Computed values

rev-vdW-DF2, Reuss's bound, as under hydrostatic pressure predicts that Ca2N (R-3m) has a bulk modulus K of 34 GPa. In experiments on it, the bulk modulus is 45 GPa (synchrotron powder XRD in a diamond-anvil cell at room temperature).